DFT results

crystal & symmetry & method & result & experiment \\
\hline
K2NiF4-type Ba$_{2}$ZrO$_{4}$ & - & DFT (r2SCAN) & calculated smallest valence-to-conduction band separation at the same k-point 3.76 eV & - \\
ZrO$_{2}$ & Pca2$_{1}$ & hybrid DFT (HSE06) & calculated smallest valence-to-conduction band separation at the same k-point 5.64 eV & ZrO2 (monoclinic, P21/c): smallest direct gap = 5.3 eV (electron energy loss spectroscopy) \\
ZnAuF$_{5}$ & P-1 & hybrid DFT (HSE06) & calculated smallest valence-to-conduction band separation at the same k-point 4.15 eV & - \\
Sn$_{2}$SeS & Pmc2$_{1}$ & hybrid DFT (HSE06) & calculated smallest valence-to-conduction band separation at the same k-point 1.38 eV & - \\
LiSiBO$_{4}$ & I-4 & hybrid DFT (HSE06) & calculated smallest valence-to-conduction band separation at the same k-point 9.06 eV; mass per unit volume 2.76 g/cm3; energy relative to competing phases -2 meV atom⁻¹ & - \\
MgBeSi$_{2}$P$_{4}$ & I-4 & hybrid DFT (HSE06) & calculated smallest valence-to-conduction band separation at the same k-point 1.96 eV & - \\
Na$_{2}$MnSnS$_{4}$ & C2 & hybrid DFT (HSE06) & calculated smallest valence-to-conduction band separation at the same k-point 2.47 eV & NaSn0.5Mn0.5S2 (alloy, trigonal, R-3m): band gap = 0.7 eV \\
Ag2Al2TeSe3 & C2 & hybrid DFT (HSE06) & calculated smallest valence-to-conduction band separation at the same k-point 2.20 eV; calculated band gap including spin-orbit coupling 2.11 eV & - \\
Sr$_{3}$MgTa$_{2}$O$_{9}$ & P-3m1 & hybrid DFT (HSE06) & calculated smallest valence-to-conduction band separation at the same k-point 5.12 eV; calculated band gap including spin-orbit coupling 4.80 eV & - \\
LiBeAs & P4/nmm & hybrid DFT (HSE06) & calculated smallest valence-to-conduction band separation at the same k-point 1.92 eV; calculated band gap including spin-orbit coupling 1.48 eV & - \\
Ca$_{5}$(BO$_{3}$)$_{3}$F & Cm & PBE0 & calculated smallest valence-to-conduction band separation at the same k-point 6.73 eV; mass per unit volume 2.89 g/cm3; energy relative to competing phases -8 meV atom⁻¹ & - \\
AgCu2PSe4 & I-42m & hybrid DFT (HSE06) & calculated smallest valence-to-conduction band separation at the same k-point 1.25 eV & - \\
Sr2YAg5S6 & C2/m & hybrid DFT (HSE06) & calculated smallest valence-to-conduction band separation at the same k-point 2.30 eV & - \\
AgCuZnGeTe$_{4}$ & I-4 & hybrid DFT (HSE06) & calculated smallest valence-to-conduction band separation at the same k-point 0.37 eV; calculated band gap including spin-orbit coupling 0.13 eV & - \\
Ca$_{2}$LuRuO$_{6}$ & P2$_{1}$/c & hybrid DFT (HSE06) & calculated smallest valence-to-conduction band separation at the same k-point 2.62 eV & - \\
Ba$_{3}$Ga$_{3}$N$_{5}$ & C2/c & PBE0 & calculated smallest valence-to-conduction band separation at the same k-point 3.31 eV; calculated band gap including spin-orbit coupling 3.26 eV; mass per unit volume 6.02 g/cm3; energy relative to competing phases 8 meV atom⁻¹ & density = 6.004 g/cm³ (monoclinic, calculated from X-ray cell) \\